{"compound": "Mg2RuPtCu4", "space_group": "I4/mmm", "method": "HSE06", "magnetic moment [μB per atom]": 0.18}
{"compound": "GeSi₇", "space_group": "P-4m2", "system": "-3% [001] uniaxial strain", "method": "r²SCAN", "calculated band gap [eV]": 0.29}
{"compound": "iron monoboride", "space_group": "Cmcm", "system": "sheared by +6.75% between the [100] and [001] axes", "experiment": "unstrained FeB (Pnma): ordered moment = 1.1 μB (for Fe, 4 K, magnetisation)", "method": "r2SCAN+rVV10", "density of states within about 0.2 eV of the Fermi level [states/eV per atom]": 0.475, "mean Fermi velocity [10⁵ m/s]": 3.852, "spin polarisation near the Fermi level [%]": -47.31, "largest spin moment on one atom [μB]": 2.013, "energy relative to the unstrained cell [meV/atom]": 24.67, "shear stress [GPa]": 14.61}
{"compound": "AlGaPSb", "space_group": "Pmm2", "method": "PET-MAD-S 1.6 (machine-learned potential)", "bulk modulus [GPa]": 63}
{"compound": "Ti2RhPtIn2", "space_group": "P-6m2", "method": "r²SCAN", "volume [Å³ per atom]": 16.9}
{"compound": "InAlN2", "space_group": "Pmc21", "system": "-2.4% biaxial strain in the (010) plane, other dimensions held", "experiment": "Al0.5In0.5N (alloy, wurtzite, P63mc): optical gap = 2.56 eV (film, sputtered on sapphire, degenerate n-type 10^20-10^21 cm-3, Burstein-Moss shifted)", "method": "vdW-DF-cx", "calculated band gap [eV]": 1.54}
{"compound": "Cd₂ZnHgSSe₃", "space_group": "Cm", "method": "r²SCAN", "electron effective mass [electron masses]": 0.08}
{"compound": "indium aluminum arsenide In₂AlAs₃", "space_group": "Cmc2₁", "method": "r²SCAN", "remark": "without LO-TO splitting", "highest zone-center phonon [cm⁻¹]": 346}
{"compound": "intermetallic SrZrPd₂", "space_group": "P4/mmm", "method": "SevenNet-l3i5 (machine-learned potential)", "lowest optical phonon at the zone centre (negative if imaginary) [cm⁻¹]": 39.38}
{"compound": "AlAsO4", "space_group": "F-43m", "experiment": "AlAsO4 (low-quartz type, P3121): bulk modulus = 36 GPa (single crystal, single-crystal X-ray diffraction in diamond-anvil cell)", "method": "PET-OMat-S (machine-learned potential)", "bulk modulus [GPa]": 105}
{"compound": "MgZnZrTiN4", "space_group": "P2/m", "method": "TASK", "remark": "doubtful", "electron effective mass [electron masses]": 0.54}
{"compound": "Sr4PtAu", "space_group": "P4/mmm", "method": "MACE-MPA-0 (machine-learned potential)", "volume [Å³ per atom]": 35.7}
{"compound": "Cd₄SeS₂Te", "space_group": "Cm", "method": "r2SCAN+D3(BJ)-ATM", "volume [Å³ per atom]": 28.2}
{"compound": "intermetallic MgZrIrIn", "space_group": "F-43m", "system": "+3% [110] uniaxial strain", "method": "r²SCAN", "density [g/cm³]": 9.662, "mean distance to the nearest neighbour [Å]": 2.841, "shortest distance from Ir to its first shell of neighbours [Å]": 2.835, "longest distance from Ir to its first shell of neighbours [Å]": 2.903, "mean transverse strain [%]": -0.868}
{"compound": "gallium oxide", "space_group": "R-3", "experiment": "Ga2O3 (α, R-3c): density = 6.44 g/cm³ (X-ray density)", "method": "r²SCAN", "lattice constant a [Å]": 5.024, "lattice constant c [Å]": 13.85, "density [g/cm³]": 6.169, "mean distance to the nearest neighbour [Å]": 1.910, "shortest distance from Ga to its first shell of neighbours [Å]": 1.889, "longest distance from Ga to its first shell of neighbours [Å]": 1.991}
{"compound": "beryllium silver tin telluride BeAg₂SnTe₄", "space_group": "I-42m", "method": "PET-OMat-S (machine-learned potential)", "bulk modulus [GPa]": 41}
{"compound": "PbCd2ZnSe4", "space_group": "Pm", "method": "BEEF-vdW", "electron effective mass [electron masses]": 0.24}
{"compound": "tin lead silicide Sn₂PbSi", "space_group": "P3m1", "method": "r²SCAN", "density [g/cm³]": 6.028, "mean distance to the nearest neighbour [Å]": 2.685, "lattice constant a [Å]": 4.493, "lattice constant c [Å]": 14.90, "mean distance from the Pb site to its 4 nearest neighbours [Å]": 2.819}
{"compound": "InGa5As6", "space_group": "P3m1", "method": "r²SCAN", "volume [Å³ per atom]": 23.7}
{"compound": "NbMoPd", "space_group": "P4/nmm", "method": "PBEsol", "density of states within about 0.2 eV of the Fermi level [states/eV per atom]": 0.683}
{"compound": "lithium metaborate", "space_group": "Cc", "experiment": "LiBO2 (phase not stated): density = 2.18 g/cm³ (298 K, monoclinic)", "method": "r²SCAN", "density [g/cm³]": 2.173, "mean distance to the nearest neighbour [Å]": 1.493, "lattice constant a [Å]": 3.282, "lattice constant b [Å]": 10.64, "lattice constant c [Å]": 4.355, "β of the conventional cell [°]": 90.01}
{"compound": "iridium monoboride", "space_group": "P6₃/mmc", "method": "PBEsol", "volume [Å³ per atom]": 10.3}
{"compound": "Pt₂HfSe₃Te₃", "space_group": "P3m1", "method": "LDA", "remark": "doubtful: it includes the strain energy of another functional's geometry", "formation energy [eV per atom]": -0.51}
{"compound": "MgZn5Se6", "space_group": "P3m1", "method": "GW (G0W0@HSE06)", "calculated smallest direct gap [eV]": 3.054}
{"compound": "zirconium cobalt silicide ZrCoSi₂", "space_group": "R-3m", "method": "HSEsol", "calculated band gap [eV]": 0.00}
{"compound": "MgLiN", "space_group": "P42/mmc", "method": "HSE06", "remark": "doubtful: it includes the strain energy of another functional's geometry", "formation energy [eV per atom]": -0.54}
{"compound": "Ba2Rh2Si3Ge3", "space_group": "C2", "method": "PBEsol", "formation energy [eV per atom]": -0.63}
{"compound": "Zn₂Li₂PSb", "space_group": "R3m", "method": "PBEsol", "bulk modulus [GPa]": 56}
{"compound": "CdAgCuGeS₂Te₂", "space_group": "C2", "method": "HISS", "calculated band gap [eV]": 1.10}
{"compound": "wurtzite cadmium selenide", "space_group": "P6₃mc", "system": "+1% isotropic strain within the (10-10) plane", "experiment": "unstrained CdSe (wurtzite, P63mc): band gap = 1.73 eV", "method": "B1WC", "calculated smallest direct gap [eV]": 1.378}
{"compound": "delta′-dititanium nitride", "space_group": "I4₁/amd", "method": "MN15-L", "density of states within about 0.2 eV of the Fermi level [states/eV per atom]": 0.367}
{"compound": "calcium lead nitride CaPbN₂", "space_group": "I-42d", "method": "PBEsol", "remark": "without LO-TO splitting", "highest zone-center phonon [cm⁻¹]": 537}